Q: What does DFT (PBEsol) give for La2Pt in #62?
A: The density of states within about 0.4 eV of the Fermi level is 0.986 states/eV per atom.

Task: estimate the rev-vdW-DF2 result for VPtSe2Te2 in #187.
Answer: density 7.920 g/cm³, mean distance to the nearest neighbour 2.630 Å, lattice constant a 3.604 Å, lattice constant c 12.29 Å and mean distance from the Pt site to its 6 nearest neighbours 2.565 Å

Q: What does DFT (PBEsol) give for ordered SnSSe0.5Te0.5 in #11?
A: The energy of formation is -0.31 eV/atom.

Task: estimate the hybrid DFT (HSE06) result for ZnNb2Se6 in #12.
Answer: calculated band gap 0.00 eV

Q: What does DFT (PBEsol) give for TiNiGe4 in #22?
A: The volume is 15.2 Å³/atom.

Q: What does DFT (PBEsol) give for PdMn in #123 (remark: doubtful: the run may have ended in a false, metastable or unconverged electronic or spin state)?
A: The density of states within about 0.4 eV of the Fermi level is 0.544 states/eV per atom and the largest spin moment on one atom is 3.637 μB.
When PdMn (CuAuI type, P4/mmm) is measured, the ordered moment is 4.4 μB (for Mn, 298 K, neutron diffraction).

Task: estimate the rigid-ion Morse (force field) result for SiO2 in I41/amd (remark: doubtful: it relaxed to a cell whose proportions differ from the given one's by over 8%).
Answer: volume 9.0 Å³/atom
In the lab, SiO2 (P3221) shows a volume of 13.03 Å³/atom (diffraction).

Task: estimate the hybrid DFT (HSE06) result for Zr3Ta3Ir2 in #25.
Answer: density of states within about 0.2 eV of the Fermi level 0.584 states/eV per atom